Calculated properties

## BeInAsTe in R3m
r2SCAN+rVV10, harmonic results
softest optical mode frequency at the Γ point (r2SCAN, negative for an unstable mode): 54 cm-1
r2SCAN wavenumber of the highest optical mode at Γ excluding the non-analytical term: 522 cm-1
r2SCAN frequency of the softest cell-doubling mode (imaginary shown as negative): 35 cm-1
frequency of the most unstable phonon mode from r2SCAN (negative, or 0 if all modes are stable): 0 cm-1
max. phonon freq. (r2SCAN): 537 cm-1
r²SCAN mean phonon frequency: 206 cm-1

## ThTiO4 in I41/a
r2SCAN, harmonic results
softest optical mode frequency at the Γ point (r2SCAN, negative for an unstable mode): 112 cm-1
r2SCAN wavenumber of the highest optical mode at Γ excluding the non-analytical term: 755 cm-1
r2SCAN frequency of the softest cell-doubling mode (imaginary shown as negative): 55 cm-1
frequency of the most unstable phonon mode from r2SCAN (negative, or 0 if all modes are stable): 0 cm-1
max. phonon freq. (r2SCAN): 812 cm-1
r²SCAN mean phonon frequency: 345 cm-1

## Al2B5 in C2/m
r2SCAN, harmonic results
softest optical mode frequency at the Γ point (r2SCAN, negative for an unstable mode): 236 cm-1
r2SCAN wavenumber of the highest optical mode at Γ excluding the non-analytical term: 947 cm-1
r2SCAN frequency of the softest cell-doubling mode (imaginary shown as negative): 168 cm-1
frequency of the most unstable phonon mode from r2SCAN (negative, or 0 if all modes are stable): 0 cm-1
max. phonon freq. (r2SCAN): 979 cm-1
r²SCAN mean phonon frequency: 540 cm-1

## Ti4WN5 in I4/m
r2SCAN, harmonic results
softest optical mode frequency at the Γ point (r2SCAN, negative for an unstable mode): -32 cm-1
r2SCAN wavenumber of the highest optical mode at Γ excluding the non-analytical term: 602 cm-1
r2SCAN frequency of the softest cell-doubling mode (imaginary shown as negative): 67 cm-1
frequency of the most unstable phonon mode from r2SCAN (negative, or 0 if all modes are stable): -32 cm-1
max. phonon freq. (r2SCAN): 631 cm-1

## Mg2Ni4SnSb in P4/mmm
r2SCAN, harmonic results
softest optical mode frequency at the Γ point (r2SCAN, negative for an unstable mode): 66 cm-1
r2SCAN wavenumber of the highest optical mode at Γ excluding the non-analytical term: 294 cm-1
r2SCAN frequency of the softest cell-doubling mode (imaginary shown as negative): 47 cm-1
frequency of the most unstable phonon mode from r2SCAN (negative, or 0 if all modes are stable): 0 cm-1
max. phonon freq. (r2SCAN): 296 cm-1
r²SCAN mean phonon frequency: 165 cm-1

## Rb2AgI in P4/mmm, element: Ag
r2SCAN+rVV10, harmonic results
softest optical mode frequency at the Γ point (r2SCAN, negative for an unstable mode): 20 cm-1
r2SCAN wavenumber of the highest optical mode at Γ excluding the non-analytical term: 90 cm-1
r2SCAN frequency of the softest cell-doubling mode (imaginary shown as negative): 15 cm-1
frequency of the most unstable phonon mode from r2SCAN (negative, or 0 if all modes are stable): 0 cm-1
max. phonon freq. (r2SCAN): 101 cm-1
r²SCAN mean phonon frequency: 56 cm-1

## HgCd3As2I3 in Pa-3, element: Hg
r2SCAN, harmonic results
softest optical mode frequency at the Γ point (r2SCAN, negative for an unstable mode): 4 cm-1
r2SCAN wavenumber of the highest optical mode at Γ excluding the non-analytical term: 263 cm-1
r2SCAN frequency of the softest cell-doubling mode (imaginary shown as negative): 15 cm-1
frequency of the most unstable phonon mode from r2SCAN (negative, or 0 if all modes are stable): 0 cm-1
max. phonon freq. (r2SCAN): 263 cm-1
r²SCAN mean phonon frequency: 95 cm-1

## Sc3ZnAl7Ge in Pmmm
r2SCAN, harmonic results
softest optical mode frequency at the Γ point (r2SCAN, negative for an unstable mode): 93 cm-1

## ordered TaGe0.25Si1.75 in P3212
r2SCAN, harmonic results
softest optical mode frequency at the Γ point (r2SCAN, negative for an unstable mode): 107 cm-1
r2SCAN wavenumber of the highest optical mode at Γ excluding the non-analytical term: 412 cm-1
r2SCAN frequency of the softest cell-doubling mode (imaginary shown as negative): 72 cm-1
frequency of the most unstable phonon mode from r2SCAN (negative, or 0 if all modes are stable): 0 cm-1
max. phonon freq. (r2SCAN): 412 cm-1
r²SCAN mean phonon frequency: 247 cm-1

## YOF in C2/c
r2SCAN, harmonic results
softest optical mode frequency at the Γ point (r2SCAN, negative for an unstable mode): 67 cm-1
r2SCAN wavenumber of the highest optical mode at Γ excluding the non-analytical term: 637 cm-1
r2SCAN frequency of the softest cell-doubling mode (imaginary shown as negative): 52 cm-1
frequency of the most unstable phonon mode from r2SCAN (negative, or 0 if all modes are stable): 0 cm-1
max. phonon freq. (r2SCAN): 647 cm-1
r²SCAN mean phonon frequency: 298 cm-1

## Zr7N6Cl2 in P-3m1
r2SCAN+rVV10, harmonic results
softest optical mode frequency at the Γ point (r2SCAN, negative for an unstable mode): 44 cm-1
r2SCAN wavenumber of the highest optical mode at Γ excluding the non-analytical term: 541 cm-1
r2SCAN frequency of the softest cell-doubling mode (imaginary shown as negative): 9 cm-1
frequency of the most unstable phonon mode from r2SCAN (negative, or 0 if all modes are stable): 0 cm-1
max. phonon freq. (r2SCAN): 548 cm-1
r²SCAN mean phonon frequency: 304 cm-1

## rock-salt MnN in Fm-3m
r2SCAN, harmonic results
softest optical mode frequency at the Γ point (r2SCAN, negative for an unstable mode): 431 cm-1
r2SCAN wavenumber of the highest optical mode at Γ excluding the non-analytical term: 437 cm-1
r2SCAN frequency of the softest cell-doubling mode (imaginary shown as negative): 162 cm-1
frequency of the most unstable phonon mode from r2SCAN (negative, or 0 if all modes are stable): 0 cm-1
max. phonon freq. (r2SCAN): 552 cm-1
r²SCAN mean phonon frequency: 321 cm-1

## rock-salt CaSe in Fm-3m
r2SCAN, harmonic results
softest optical mode frequency at the Γ point (r2SCAN, negative for an unstable mode): 180 cm-1
r2SCAN wavenumber of the highest optical mode at Γ excluding the non-analytical term: 180 cm-1
r2SCAN frequency of the softest cell-doubling mode (imaginary shown as negative): 86 cm-1
frequency of the most unstable phonon mode from r2SCAN (negative, or 0 if all modes are stable): 0 cm-1
max. phonon freq. (r2SCAN): 265 cm-1
r²SCAN mean phonon frequency: 152 cm-1
measured: highest zone-centre phonon = 168 cm⁻¹ (single crystal, infrared reflection)

## CaFeO3 in Pnma
r2SCAN, harmonic results
softest optical mode frequency at the Γ point (r2SCAN, negative for an unstable mode): 129 cm-1
r2SCAN wavenumber of the highest optical mode at Γ excluding the non-analytical term: 566 cm-1
r2SCAN frequency of the softest cell-doubling mode (imaginary shown as negative): 93 cm-1
frequency of the most unstable phonon mode from r2SCAN (negative, or 0 if all modes are stable): 0 cm-1
max. phonon freq. (r2SCAN): 622 cm-1
r²SCAN mean phonon frequency: 321 cm-1

## ZrNbC2 in P4/nmm
r2SCAN, harmonic results
softest optical mode frequency at the Γ point (r2SCAN, negative for an unstable mode): 151 cm-1
r2SCAN wavenumber of the highest optical mode at Γ excluding the non-analytical term: 602 cm-1
r2SCAN frequency of the softest cell-doubling mode (imaginary shown as negative): 60 cm-1
frequency of the most unstable phonon mode from r2SCAN (negative, or 0 if all modes are stable): 0 cm-1
max. phonon freq. (r2SCAN): 692 cm-1
r²SCAN mean phonon frequency: 367 cm-1

## Zr2AlC MAX phase in P63/mmc, element: Al
r2SCAN, harmonic results
softest optical mode frequency at the Γ point (r2SCAN, negative for an unstable mode): 69 cm-1
r2SCAN wavenumber of the highest optical mode at Γ excluding the non-analytical term: 566 cm-1
r2SCAN frequency of the softest cell-doubling mode (imaginary shown as negative): 46 cm-1
frequency of the most unstable phonon mode from r2SCAN (negative, or 0 if all modes are stable): 0 cm-1
max. phonon freq. (r2SCAN): 596 cm-1
r²SCAN mean phonon frequency: 282 cm-1

## BeGa2O4 in I-42d
r2SCAN, harmonic results
softest optical mode frequency at the Γ point (r2SCAN, negative for an unstable mode): 131 cm-1
r2SCAN wavenumber of the highest optical mode at Γ excluding the non-analytical term: 762 cm-1
r2SCAN frequency of the softest cell-doubling mode (imaginary shown as negative): 82 cm-1
frequency of the most unstable phonon mode from r2SCAN (negative, or 0 if all modes are stable): 0 cm-1
max. phonon freq. (r2SCAN): 882 cm-1
r²SCAN mean phonon frequency: 455 cm-1

## Dy2Pt2Pb in P4/mbm
r2SCAN, harmonic results
softest optical mode frequency at the Γ point (r2SCAN, negative for an unstable mode): 48 cm-1
r2SCAN wavenumber of the highest optical mode at Γ excluding the non-analytical term: 137 cm-1
r2SCAN frequency of the softest cell-doubling mode (imaginary shown as negative): 9 cm-1
frequency of the most unstable phonon mode from r2SCAN (negative, or 0 if all modes are stable): 0 cm-1
max. phonon freq. (r2SCAN): 145 cm-1
r²SCAN mean phonon frequency: 84 cm-1

## InS9 in R-3
r2SCAN, harmonic results
softest optical mode frequency at the Γ point (r2SCAN, negative for an unstable mode): 45 cm-1
r2SCAN wavenumber of the highest optical mode at Γ excluding the non-analytical term: 513 cm-1
r2SCAN frequency of the softest cell-doubling mode (imaginary shown as negative): 24 cm-1
frequency of the most unstable phonon mode from r2SCAN (negative, or 0 if all modes are stable): 0 cm-1
max. phonon freq. (r2SCAN): 517 cm-1
r²SCAN mean phonon frequency: 215 cm-1

## Tl2PdAs4Se8 in P-1
r2SCAN+rVV10, harmonic results
softest optical mode frequency at the Γ point (r2SCAN, negative for an unstable mode): 28 cm-1
r2SCAN wavenumber of the highest optical mode at Γ excluding the non-analytical term: 264 cm-1
r2SCAN frequency of the softest cell-doubling mode (imaginary shown as negative): 13 cm-1
frequency of the most unstable phonon mode from r2SCAN (negative, or 0 if all modes are stable): 0 cm-1
max. phonon freq. (r2SCAN): 268 cm-1
r²SCAN mean phonon frequency: 127 cm-1

## B21O24N5 in R32
r2SCAN, harmonic results
remark: relaxed again to a c axis 10% shorter than its try's
softest optical mode frequency at the Γ point (r2SCAN, negative for an unstable mode): 29 cm-1
r2SCAN wavenumber of the highest optical mode at Γ excluding the non-analytical term: 1561 cm-1
r2SCAN frequency of the softest cell-doubling mode (imaginary shown as negative): 34 cm-1
frequency of the most unstable phonon mode from r2SCAN (negative, or 0 if all modes are stable): 0 cm-1
max. phonon freq. (r2SCAN): 1583 cm-1
r²SCAN mean phonon frequency: 740 cm-1

## AlTi2O4N in Cmcm
r2SCAN, harmonic results
softest optical mode frequency at the Γ point (r2SCAN, negative for an unstable mode): 93 cm-1
r2SCAN wavenumber of the highest optical mode at Γ excluding the non-analytical term: 838 cm-1
r2SCAN frequency of the softest primitive-cell-doubling mode (negative when imaginary): 68 cm-1
frequency of the most unstable phonon mode from r2SCAN (negative, or 0 if all modes are stable): -35 cm-1
max. phonon freq. (r2SCAN): 931 cm-1

## AgAl3Sb2Te2 in P-4m2, element: Ag
r2SCAN+rVV10, harmonic results
softest optical mode frequency at the Γ point (r2SCAN, negative for an unstable mode): 32 cm-1
r2SCAN wavenumber of the highest optical mode at Γ excluding the non-analytical term: 348 cm-1
r2SCAN frequency of the softest cell-doubling mode (imaginary shown as negative): 22 cm-1
frequency of the most unstable phonon mode from r2SCAN (negative, or 0 if all modes are stable): 0 cm-1
max. phonon freq. (r2SCAN): 350 cm-1
r²SCAN mean phonon frequency: 171 cm-1

## Os11IrSi12 in P3
r2SCAN, harmonic results
softest optical mode frequency at the Γ point (r2SCAN, negative for an unstable mode): 51 cm-1
r2SCAN wavenumber of the highest optical mode at Γ excluding the non-analytical term: 502 cm-1
r2SCAN frequency of the softest cell-doubling mode (imaginary shown as negative): 20 cm-1
frequency of the most unstable phonon mode from r2SCAN (negative, or 0 if all modes are stable): 0 cm-1
max. phonon freq. (r2SCAN): 508 cm-1
r²SCAN mean phonon frequency: 248 cm-1